Simulation summary

Compound & Symmetry & System & Theory & Remark & Result & experiment \\
\hline
MoTe₄Br & - & nanosheet, in-plane uniaxial ε = +1%, ⊥ shortest lattice translation & DFT (PBE) & - & ionization potential 4.92 eV & - \\
ZrPtS2Se2 & - & sheet, +4.5% uniaxial strain along a shortest lattice vector, other dimensions held & r2SCAN meta-GGA & doubtful & ionization potential 6.21 eV & - \\
YScGa₄N₆ & Cm & +1.2% equibiaxial strain in (001) & MACE-MPA-0 (machine-learned potential) & - & energy relative to the unstrained structure 2.750 meV/atom; mean in-plane stress σ∥ (positive = tensile) 2.773 GPa & - \\
VO₂ (vanadium dioxide) & - & nanosheet & DFT (PBE) & - & enthalpy of formation -2.09 eV per atom & - \\
RbAgF₃ & Pm-3m & - & r2SCAN meta-GGA & - & computed Eg 0.00 eV & - \\
InGaAl₂N₄ & I-4 & under uniaxial strain of -2.4% in the [100] direction & DFT-LDA & - & static k value 9.7 & - \\
ZrTi₂VSi₄ & Pmmm & - & revPBE & - & density of states N(E) averaged over approximately EF ± 0.2 eV 0.595 states/eV per atom & - \\
Tl₃Al & P-6m2 & - & PET-OMat-S (machine-learned potential) & - & enthalpy of formation 0.14 eV per atom & - \\
TaMoSSe₃ & P3m1 & ε_biax = +1% in the (0001) plane, all other strains zero & PBE+D3(BJ) & - & average nearest-neighbor distance ⟨dNN⟩ 2.525 Å; minimum distance from Ta to its nearest neighbors 2.464 Å; longest Ta–X distance (X = first-shell neighbor) 2.596 Å & - \\
HfTiO2 & R-3m & - & DFT (PBEsol) & - & average volume per atom 10.5 Å³ per atom & - \\
HfTiS₄ & P2/m & shear strain of +2.25% between the [010] and [001] directions & PBE+D3(BJ) & - & energy relative to the unstrained structure 1.891 meV/atom; shear stress τ 1.361 GPa & - \\
BaMnSb₂ & I4/mmm & at 8 GPa & WC & - & largest atomic spin magnetic moment 3.615 Bohr magnetons & BaMnSb2 (I4/mmm): ordered moment = 3.95 μB (for Mn, at 4 K, by neutron diffraction, on a single crystal) \\
cristobalite-type boron arsenate & - & +2% equibiaxial strain in (110) & HSE06@PBE & - & computed Eg 6.44 eV & - \\
InGaO3 & R-3 & - & HSE06@PBE & - & computed Eg 3.28 eV & InGaO3 (β-Ga2O3 type, C2/m): band gap = 3.3 eV (approximate) \\
LiScO₂ (lithium scandate) & I4₁/amd & - & DFT (PBEsol) & - & enthalpy of formation -3.10 eV per atom & - \\
RbLiTa₂O₆ & R32 & - & DFT (PBEsol) & - & directional harmonic mean hole mass ⟨1/mh*⟩⁻¹ 1.876 m_0 & - \\
BiSbSe₃ & - & nanosheet, under an in-plane biaxial strain of -1% & DFT (PBEsol) & - & E_vac − E_CBM 4.85 eV & - \\
Pd₃Au₃Sn₂ & R-3m & - & rev-vdW-DF2 & doubtful: it includes the strain energy of another functional's geometry & enthalpy of formation -0.15 eV per atom & - \\
Co₄NiSn₁₀ & I4/mmm & - & SevenNet-l3i5 (machine-learned potential) & without LO-TO splitting & maximum zone-center phonon frequency (no LO-TO splitting) 143 cm^-1 & - \\
PtIrSi₂ & Pmn2₁ & -2% equibiaxial strain in (001) & DFT (PBEsol) & - & computed Eg 0.00 eV & - \\
Mn2HfTiO6 & R3 & - & SevenNet-l3i5 (machine-learned potential) & - & compression modulus 165 GPa & - \\
MgPb & P4/mmm & +1.2% biaxial strain in the (001) plane & DFT (PBE) & - & length of lattice vector a 3.739 Å; cell parameter along the c axis 3.838 Å; theoretical density 7.163 g/cm^3; average nearest-neighbor distance ⟨dNN⟩ 3.267 Å; minimum distance from Pb to its nearest neighbors 3.267 Å; longest Pb–X distance (X = first-shell neighbor) 3.838 Å & - \\
RhCo & Pm-3m & - & MS2 & doubtful: it includes the strain energy of another functional's geometry & relative total energy (P-6m2 phase taken as zero) -107.1 meV/atom & - \\
LaIr₃ & R-3m & - & DFT (PBEsol) & - & length of lattice vector a 5.345 Å; cell parameter along the c axis 26.38 Å; theoretical density 16.39 g/cm^3; average nearest-neighbor distance ⟨dNN⟩ 2.735 Å; minimum distance from Ir to its nearest neighbors 2.599 Å; longest Ir–X distance (X = first-shell neighbor) 2.742 Å & a = 5.32, c = 26.34 Å (rhombohedral PuNi3 type, hexagonal setting, diffraction) \\